Sn₄Cu₃Au (101̄0) [P3̄m1], 11.0 Å film by PBEsol => work function Φ 4.31 eV
GaIn₂ (001) [I4/mmm], 18.9 Å film by PBEsol => work function Φ 4.07 eV
Mo₄Ta, (0001) surface slab, about 14 Å thick ({111} on the underlying cubic axes) by r2SCAN => work function Φ 3.97 eV
tantalum hemicarbide, (112̄0) surface slab, about 8 Å thick by r2SCAN => work function Φ 3.82 eV
bcc iron (111), 12.2 Å film by PW91 => work function Φ 3.45 eV [observed: work function = 4.81 eV ((111) face)]
Al₃CoTaTi (010) [Amm2], 7.3 Å film by LDA => work function Φ 4.34 eV
C40 TaSi2 [P6422], (0001) surface, 8.7 Å film by PBE => work function Φ 4.16 eV [observed: TaSi2 (P6222): work function = 4.71 eV (298 K)]
Hf₄CN₃ (010) [C2/m], 8.0 Å film by r2SCAN => work function Φ 3.37 eV
fluorite-type lanthanum dihydride (311), 10.1 Å film by RPBE => work function Φ 2.37 eV
Ge₂SiC (112̄0) [P3m1], 3.6 Å film by PBE => work function Φ 4.29 eV
tantalum trialuminide, (100) surface slab, about 8 Å thick by r2SCAN => work function Φ 4.41 eV
WHfCN (112̄0) [P3m1], 5.9 Å film by PBEsol => work function Φ 4.15 eV
NiCo₅ (001) [P2/m], 6.0 Å film by PBEsol => work function Φ 5.21 eV
PtRuRe₂Si₂ (100) [Pmn2₁], 3.9 Å film by PBEsol => work function Φ 4.81 eV
Pt [Fm-3m], (111) surface, 11.5 Å film by PBEsol => work function Φ 5.83 eV [observed: work function = 5.7 eV (single crystal, (111) face, photoemission)]
TiPtSi2 [Pmn21], (100) surface, 8.1 Å film by PBEsol => work function Φ 4.49 eV
NbW2 [Fmmm], (010) surface, 4.5 Å film by PBE => work function Φ 4.54 eV
Al₃Cu (010) [R3̄m], 5.6 Å film by PBEsol => work function Φ 4.28 eV
dizirconium silicide (101) [I4/mcm], 8.2 Å film by LDA => work function Φ 3.15 eV
Pb₇La₃ (100) [Cmmm], 9.5 Å film by LDA => work function Φ 3.77 eV
Y₂C₂IBr [Cm], free-standing 2D crystal, 2 layers by r2SCAN (remark: doubtful) => work function Φ 4.35 eV
MoIrO₅ (010) [Amm2], 9.9 Å film by PBE => work function Φ 5.27 eV
Ti₄S₄Te₃Se, free-standing 2D crystal by LDA (remark: doubtful) => work function Φ 5.31 eV
fluorite-type CoSi2 [Fm-3m], (110) surface, 3.8 Å film by PBE => work function Φ 4.77 eV [observed: CoSi2 (Fm-3m): work function = 4.55 eV (polycrystal)]